Calculated properties

HSE06 run on HfMoO4(SeO3) [P1] finished: computed band gap = 5.07 eV
r2SCAN+rVV10 run on CsAl3F10 [Immm] finished: computed band gap = 7.45 eV
HSE06 run on KSb2Cl7 [Ima2] finished: computed band gap = 4.23 eV
r2SCAN+rVV10 run on Hg3SbAsS3 [P3] finished: computed band gap = 1.69 eV
r2SCAN+rVV10 run on K2Cu2ThS4 [C2/m] finished: computed band gap = 1.23 eV [experimental value: band gap = 2.17 eV (optical measurement)]
HSE06 run on perovskite CsCdF3 finished: computed band gap = 5.42 eV
HSE06 run on SrLuCuS3 [Cmcm] finished: computed band gap = 2.27 eV
DD-r2SCANH with spin-orbit coupling run on Rb2HgZnF6 [Fm-3m] finished: computed band gap = 6.36 eV
HSE06 run on RbBa2Nb3O10 [P4/mmm] finished: computed band gap = 2.81 eV
HSE06 run on Li2ZrS3 [C2/m] finished: computed band gap = 2.24 eV
HSE06 run on NaLaAu4O8 [I-4] finished: computed band gap = 3.19 eV
HSE06 run on SrSe11O23 [Pc] finished: computed band gap = 4.68 eV
HSE06 run on CsZn4As3 [P4/mmm] finished: computed band gap = 0.61 eV
r²SCAN run on Cs2Fe2O3Se [Pma2] finished: computed band gap = 2.25 eV
r2SCAN+U run on Mn2CrCl6 [Pnnm] finished: computed band gap = 1.38 eV
r²SCAN run on Rb2GeBr6 [Fm-3m] finished: computed band gap = 1.04 eV
r2SCAN+rVV10 run on CsMnCu3As2 [P21/m] finished: computed band gap = 0.00 eV
PBE run on CsTl4F5 [I4/mmm] finished: computed band gap = 2.87 eV
HSE06 run on sulvanite-type Cu3TaSe4 [P-43m] finished: computed band gap = 2.47 eV [experimental value: band gap = 2.43 eV (powder, optical absorption)]
PBEsol run on TlBiO2 [I-4m2] finished: computed band gap = 0.52 eV
r²SCAN run on LiFe3N [Pm-3m] finished: computed band gap = 0.00 eV
r²SCAN run on MoRe5B2 [Cm], no spin finished: computed band gap = 0.00 eV
HSE06 run on Rb3AgO2 [Ibam] finished: computed band gap = 2.93 eV
r²SCAN run on Na2BiO3 [C2] finished: computed band gap = 1.73 eV